DFT-PBEsol gives orthorhombic InAl3As4 [Amm2, No. 38] an average volume per atom of 24.1 Å3/atom. DFT (r2SCAN) gives HfBiZn [P4/mmm] (1 + 1 superlattice) an average volume per atom of 22.8 Å3/atom. DFT-PBEsol gives LiBiTiSnO6 [R3] (1 + 1 superlattice) an average volume per atom of 11.9 Å3/atom. DFT-PBE predicts that orthorhombic NiIr [Pmmm, No. 47] (3 + 3 superlattice) has an average volume per atom of 12.9 Å3/atom. DFT-PBE predicts that trigonal CdMnS2 [P3m1, No. 156] has an average volume per atom of 24.0 Å3/atom. PET-MAD-S 1.6 (machine-learned potential) predicts that hexagonal Li2TaNbN2Cl2 [P-6m2, No. 187] (3 + 3 superlattice) has an average volume per atom of 13.2 Å3/atom. PBE+D3(BJ) predicts that trigonal WMoS2Te2 [P3m1, No. 156] has an average volume per atom of 20.4 Å3/atom. DFT (r2SCAN) gives tetragonal HgAs2 [I4122, No. 98] an average volume per atom of 26.1 Å3/atom. PBE+D3(BJ) predicts that trigonal GeSe2 [P-3m1, No. 164] has an average volume per atom of 22.1 Å3/atom. optB88-vdW predicts that TiPtGe2 [Pmn21] has an average volume per atom of 17.3 Å3/atom. DFT-PBEsol predicts that tetragonal In4P2SbAs [P-4m2, No. 115] (1 + 1 superlattice) has an average volume per atom of 28.3 Å3/atom. MACE-MPA-0 (machine-learned potential) gives orthorhombic RbKNb2O6 [Pma2, No. 28] (2 + 2 superlattice) an average volume per atom of 16.7 Å3/atom. GFN1-xTB (tight binding) gives hexagonal WMoSe4 [P-6m2, No. 187] an average volume per atom of 19.4 Å3/atom. SevenNet-l3i5 (machine-learned potential) gives tetragonal NaAgSe [P4/nmm, No. 129] (1 + 1 superlattice) an average volume per atom of 24.2 Å3/atom. MACE-MPA-0 (machine-learned potential) predicts that orthorhombic TaNbN2 [Pmm2, No. 25] (2 + 2 superlattice) has an average volume per atom of 10.9 Å3/atom. GFN1-xTB (tight binding) gives Ga2AsP [P-4m2] an average volume per atom of 23.2 Å3/atom. MACE-MPA-0 (machine-learned potential) predicts that trigonal ScLuO3 [P3m1, No. 156] has an average volume per atom of 12.0 Å3/atom. DFT (r2SCAN) gives monoclinic CdHg2Zn3Se3S3 [Cm, No. 8] (2 + 2 superlattice) an average volume per atom of 24.2 Å3/atom. DFT-PBE gives Cu2CoSn [Cmcm] an average volume per atom of 13.8 Å3/atom. DFT-PBEsol gives orthorhombic HfTiSi2O8 [Cmmm, No. 65] (1 + 1 superlattice) an average volume per atom of 9.6 Å3/atom. MACE-MPA-0 (machine-learned potential) gives monoclinic WMoP2SbAs [Cm, No. 8] (1 + 1 superlattice) an average volume per atom of 17.1 Å3/atom. PET-OMat-S (machine-learned potential) predicts that hexagonal Ta2NbC3 [P-62m, No. 189] has an average volume per atom of 11.7 Å3/atom. SevenNet-l3i5 (machine-learned potential) predicts that H2Cd2O2BrCl [P3m1] (1 + 1 superlattice) has an average volume per atom of 16.6 Å3/atom. In experiments on Mo3Pt (Pm-3n), the volume is 15.50 Å³/atom (diffraction). PET-MAD-S 1.6 (machine-learned potential) gives A15 Mo3Pt an average volume per atom of 15.5 Å3/atom.